With r²SCAN, we obtain for Co4Mo [I4/m] a formation energy per atom of 0.12 eV atom⁻¹. Calculations on WNb2C3 [Cm] with optB88-vdW (remark: doubtful: it includes the strain energy of another functional's geometry) yield a formation energy per atom of -0.24 eV atom⁻¹. Experimentally, Cu3Ti2 (P4/nmm) has a formation enthalpy of -46.8 kJ/mol (calorimetry). Calculations on Cu3Ti2 [C2/m] with r²SCAN yield a formation energy per atom of -0.05 eV atom⁻¹. Calculations on Zn4SSe2Te [R3m] with PET-OMAD-S (machine-learned potential) yield a formation energy per atom of -0.37 eV atom⁻¹. With PET-MAD-S 1.6 (machine-learned potential), we obtain for AuPtRhSc [Pmmm] a formation energy per atom of -0.85 eV atom⁻¹. Calculations on AuTi2 [I4/mmm] with LDA yield a formation energy per atom of -0.39 eV atom⁻¹. With PET-OMat-S (machine-learned potential), we obtain for SnAgLu2 [Fm-3m] a formation energy per atom of -0.45 eV atom⁻¹. With r²SCAN, we obtain for AuNiZr2 [P4mm] a formation energy per atom of -0.40 eV atom⁻¹. Calculations on Sn2RbCsF6 [Amm2] with HSE06 yield a formation energy per atom of -2.57 eV atom⁻¹. Calculations on InAl3P2Sb2 [Cm] with PBEsol yield a formation energy per atom of -0.24 eV atom⁻¹. With r²SCAN, we obtain for WLaF6 [Fm-3m] a formation energy per atom of -3.01 eV atom⁻¹. Calculations on Ga3SiCN3 [Pm] with r²SCAN yield a formation energy per atom of -0.61 eV atom⁻¹. With mBEEF, we obtain for SnTi6Te2 [P-62m] a formation energy per atom of -0.41 eV atom⁻¹. Calculations on AgPd5Te [P4/mmm] with PBEsol yield a formation energy per atom of -0.17 eV atom⁻¹. Calculations on Si3As4 [P63/m] with PBEsol yield a formation energy per atom of 0.21 eV atom⁻¹. With HSE06, we obtain for AlAgTi [Immm] (remark: doubtful: it includes the strain energy of another functional's geometry) a formation energy per atom of -0.13 eV atom⁻¹.